Simulation summary

r2SCAN run on Ti3Cd [P63/mmc] finished: volume = 17.8 Å³/atom
PET-OMat-S (machine-learned potential) run on FeBiTe [P21/c] finished: volume = 21.9 Å³/atom
HISS run on Ca4 O10 Zr3 [I4/mmm] finished: volume = 13.9 Å³/atom
PBEsol run on ordered LiCl0.5Br0.5 [P-4m2], at p = 1 GPa finished: volume = 21.4 Å³/atom
r2SCAN+D3(BJ) run on Nb1 S2 Se2 Sn1 [P-6m2] finished: volume = 22.1 Å³/atom
vdW-DF-cx run on Br2 Ca1 H4 Se2 [C2/m] finished: volume = 21.7 Å³/atom
HSE06 run on ordered EuCo2As0.5P1.5 [Amm2] finished: volume = 15.6 Å³/atom
r2SCAN run on IrGe2 [Pnnm] finished: volume = 17.1 Å³/atom
BEEF-vdW run on C4 Nb1 W3 [Amm2] finished: volume = 10.8 Å³/atom
HSE06 run on Cd2 Mg1 Te3 [Pm] finished: volume = 34.8 Å³/atom
HSE06 run on Cs3NaW2O8 [P-3m1] finished: volume = 21.3 Å³/atom
PET-MAD-S 1.6+D3(BJ) (machine-learned potential) run on Mg1 S3 Se3 Zn5 [P3m1] finished: volume = 21.3 Å³/atom
vdW-DF-cx run on Al1 Co1 Ir1 Zr1 [F-43m], biaxially strained by +2.4% in the (001) plane finished: volume = 15.2 Å³/atom
PET-OMat-S (machine-learned potential) run on In4GaSb5 [Imm2] finished: volume = 35.2 Å³/atom
HSEsol run on wurtzite BeS [P6_3mc], at p = 4.5 GPa finished: volume = 13.5 Å³/atom
SevenNet-0 (machine-learned potential) run on CoRhAg2Te8 [C2/m] finished: volume = 26.9 Å³/atom
r2SCAN run on PtAg3 [Pm-3m] finished: volume = 16.6 Å³/atom
PET-OMat-S (machine-learned potential) run on Ta2 V1 [I4/mmm] finished: volume = 16.7 Å³/atom
optB88-vdW run on Ca2Sn3O8 [C2/m], -1% uniaxial strain along [010] finished: volume = 14.3 Å³/atom
PBEsol run on Mg2ZrIn [P4/mmm] finished: volume = 20.9 Å³/atom
HSE06 run on LaPdSi [P-6m2] finished: volume = 22.5 Å³/atom
r2SCAN run on half-Heusler NbIrGe [F-43m] finished: volume = 17.9 Å³/atom [lab value: NbIrGe (Pnma): volume 15.52 Å³/atom (diffraction)]
EAM (force field) run on TaPd [P4/nmm], -1.6% uniaxial strain along [100] finished: volume = 17.1 Å³/atom
r2SCAN run on Ag1 Ga1 La1 Ni1 [R3m] finished: volume = 20.5 Å³/atom